Computed values

Task: estimate the HSE06@PBE result for Rb₆ClBr₅ [C2/m, No. 12].
Answer: calculated VBM–CBM gap 5.27 eV

Task: estimate the DFT (PBEsol) result for GeO₂ (germanium dioxide) [P6₃/mmc, No. 194].
Answer: calculated VBM–CBM gap 2.41 eV
When GeO2 (rutile, P42/mnm) is measured, the band gap is 4.68 eV (10 K, optical absorption).

Task: estimate the DFT (PBE) result for HfTi₃O₈ [C222, No. 21] (-1.5% biaxial strain in the (100) plane).
Answer: calculated VBM–CBM gap 2.19 eV

Task: estimate the GLLB-SC result for InGaN₂ [P3m1, No. 156] (+2% biaxial strain in the (0001) plane).
Answer: calculated VBM–CBM gap 0.81 eV
When In0.5Ga0.5N (alloy, wurtzite, P63mc) is measured, the band gap is 1.75 eV (film, 295 K, optical absorption).

Task: estimate the PBE+SOC result for delta-niobium nitride.
Answer: calculated VBM–CBM gap 0.00 eV
As measured, NbN (Fm-3m) has a band gap of 0 eV (δ, cubic, a metal, no gap).

Q: What does DFT (PBEsol) give for Ba3ZrSn2O9 [P4/mmm]?
A: The calculated VBM–CBM gap is 1.60 eV.

Q: What does DFT (PBE) give for MgCdSn4O6 [P3m1] (on the lattice of MgCdZn4O6)?
A: The calculated VBM–CBM gap is 0.00 eV.

Task: estimate the AM05 result for Hf₄CN₃ [C2/m, No. 12] (C2/m order with 38% unlike pairs).
Answer: calculated VBM–CBM gap 0.00 eV

Task: estimate the HSE06@PBE result for YGa₂AlN₄ [Pm, No. 6].
Answer: calculated VBM–CBM gap 2.96 eV

Q: What does DFT (PBE) give for Ag₉InSn₂ [P6̄m2, No. 187] (+2.4% biaxial strain in the (11-20) plane, other dimensions held)?
A: The calculated VBM–CBM gap is 0.00 eV.

Task: estimate the optB88-vdW result for β-sodium disulfide (at 6 GPa).
Answer: calculated VBM–CBM gap 1.22 eV

Task: estimate the DFT (PBE) result for InGa₃AlN₅ [Cm, No. 8] (+3% uniaxial strain along [100], other dimensions held).
Answer: calculated VBM–CBM gap 1.00 eV

Q: What does MS2 give for TaNbC₂ [Fd3̄m, No. 227]?
A: The calculated VBM–CBM gap is 0.00 eV.

Task: estimate the HSE06@PBE result for BaCdPF [P4/nmm].
Answer: calculated VBM–CBM gap 1.87 eV

Q: What does r2SCAN+D3(BJ) give for WMoS₂Se₂ [P6̄m2, No. 187] (+0.5% biaxial strain in the (0001) plane)?
A: The calculated VBM–CBM gap is 0.46 eV.
Experimentally, WMoS2Se2 (alloy, P63/mmc) has an optical gap of 1.74 eV (nanostructure, UV-Vis absorbance).

Q: What does PBE0@PBE give for MgZnSe₂ [P3m1, No. 156]?
A: The calculated VBM–CBM gap is 3.22 eV.

Q: What does DFT (PBEsol) give for Fe₂CoNi [Cm, No. 8] (at 5 GPa)?
A: The calculated VBM–CBM gap is 0.00 eV.

Q: What does GW (G0W0 from PBE) give for BN [F-43m]?
A: The calculated VBM–CBM gap is 6.12 eV.
In the lab, it shows a band gap of 6.2 eV (zincblende, 298 K).

Q: What does HSE06@PBE give for InPO₄ (indium phosphate) [P3₁21, No. 152] (+1.5% shear strain between [1-100] and [11-20])?
A: The calculated VBM–CBM gap is 5.00 eV.
Experimentally, unstrained InPO4 (Cmcm) has a band gap of 3.8 eV.

Task: estimate the r2SCAN meta-GGA result for bcc nickel (at 10 GPa).
Answer: calculated VBM–CBM gap 0.00 eV
When Ni (phase not stated) at ambient pressure is measured, the band gap is 0 eV (a metal, no gap).

Q: What does r2SCAN meta-GGA give for Re2S3Se [R3m]?
A: The calculated VBM–CBM gap is 0.00 eV.

Q: What does DFT (PBE) give for GaTaC2 [P63mc]?
A: The calculated VBM–CBM gap is 0.60 eV.

Q: What does GLLB-SC give for K2NaGaP2 [Ibam] (+3% uniaxial strain along [010]) (remark: doubtful: the k-points may have missed a band edge, or a crossing of bands)?
A: The calculated VBM–CBM gap is 3.11 eV.

Task: estimate the HSE06 hybrid DFT result for HfSnSO [P3m1, No. 156].
Answer: calculated VBM–CBM gap 0.00 eV